First-principles data

[AM05] AlB2-type B2Hf (P6/mmm, hexagonal), at a pressure of 5 GPa: calculated bandgap energy = 0.00 eV [experiment: B2Hf (P6/mmm) at ambient pressure: band gap 0 eV (a metal, no gap)]
[r2SCAN+rVV10] β-AlNi: cell volume per atom = 11.6 Å3/atom [experiment: volume 11.96 Å³/atom (diffraction)]
[r2SCAN] wurtzite BP, under uniaxial strain of +3% in the [0001] direction: calculated bandgap energy = 1.18 eV [experiment: unstrained BP (F-43m): band gap 2.0 eV (298 K)]
[PBEsol] tetragonal Al2TaTi (P4/mmm, tetragonal), superlattice period 2 + 2: cell volume per atom = 16.1 Å3/atom
[PBE] rhombohedral ordered Mg0.5Zn0.5O (R3m, rhombohedral): calculated bandgap energy = 1.73 eV [experiment: Mg0.5Zn0.5O (alloy): band gap 4.5 eV (film, metastable solid solution)]
[PBEsol] VNbCO (P3m1): bulk modulus B0 = 268 GPa
[PET-OMat-S (machine-learned potential)] AuGaO2 (R-3m): bulk modulus B0 = 151 GPa
[PBEsol] L12 In3Y, at a pressure of 2 GPa: room-temperature resistivity = 11.6 μΩ·cm [experiment: In3Y (Pm-3m) at ambient pressure: resistivity 8 μΩ cm (single crystal, 295 K, four-wire resistance)]
[PBEsol] L12 ScAl3 (Pm-3m), at 20 GPa: C44 = 128.8 GPa, Poisson's ratio from the Hill-averaged bulk and shear moduli = 0.215, longitudinal sound speed in the polycrystalline material = 9.407 km/s, vt (polycrystal) = 5.667 km/s, ΘD (elastic) = 766.6 K [experiment: ScAl3 (L1_2, Pm-3m) at ambient pressure: Poisson's ratio 0.22 (298 K)]
[PET-MAD-S 1.6 (machine-learned potential)] fluorite-type LaH2 (Fm-3m): cell volume per atom = 15.2 Å3/atom [experiment: volume 15.17 Å³/atom (diffraction)]
[PBEsol] rock-salt AgCl (Fm-3m): bulk modulus B0 = 57 GPa [experiment: bulk modulus 44 GPa]
[r2SCAN] tetragonal C2TaTi (P4/mmm, tetragonal): cell volume per atom = 10.7 Å3/atom